Computed values

cubic AlN [F-43m], +2% (111) biaxial strain / PET-OMAD-S (machine-learned potential) / V/N 10.8 Å³ per atom [experiment: unstrained AlN (P63mc): volume 10.43 Å³/atom (diffraction)]
ordered InTe0.5Se0.5 [P-6m2], +3% (0001) biaxial strain / rev-vdW-DF2 / V/N 34.4 Å³ per atom
FeCo2Pt2 [I4/mmm] / DFT (PBE) / V/N 13.1 Å³ per atom
ordered Zr0.5Ti0.5N [C2/m], -1.5% uniaxial strain parallel to [001] / DFT (PBEsol) / V/N 10.5 Å³ per atom
CuZnSe2 [Pmc21] / DFT (PBEsol) / V/N 21.3 Å³ per atom
ordered In0.5Al0.5Bi [R-3m] / DFT (PBE) / V/N 29.3 Å³ per atom
HfZrNiSi2 [I-4m2] / DFT (PBEsol) / V/N 16.5 Å³ per atom
ordered In0.5Al0.5Sb [P3m1] / BLYP / V/N 35.1 Å³ per atom
InGa5N6 [Cm], +1.5% biaxial strain in the (001) plane / PET-OMAD-S (machine-learned potential) / V/N 12.2 Å³ per atom
SrMgF4 [R-3m] / PET-MAD-S 1.6 (machine-learned potential) / V/N 13.0 Å³ per atom [experiment: SrMgF4 (P21): volume 13.20 Å³/atom (150 K, diffraction)]
hcp Ir [P63/mmc] / DFT (PBE) / V/N 14.6 Å³ per atom [experiment: Ir (Fm-3m): volume 14.15 Å³/atom (diffraction)]
hcp Sc [P63/mmc], at 4.5 GPa / revPBE / V/N 23.4 Å³ per atom [experiment: Sc (P63/mmc) at ambient pressure: volume 24.97 Å³/atom (diffraction)]
CrCl2 [Pnn2], -1.6% (001) biaxial strain / DFT (PBEsol) / V/N 21.0 Å³ per atom [experiment: unstrained CrCl2 (Pnnm): volume 23.00 Å³/atom (diffraction)]
BaAl2SnO6 [P4/mmm] / MACE-MPA-0 (machine-learned potential) / V/N 11.3 Å³ per atom
Fe3Co [Cmmm], +1.5% uniaxial strain parallel to [001] / SevenNet-l3i5 (machine-learned potential) / V/N 11.2 Å³ per atom
Pt3Cu [P-6m2] / PET-OMat-S (machine-learned potential) / V/N 14.8 Å³ per atom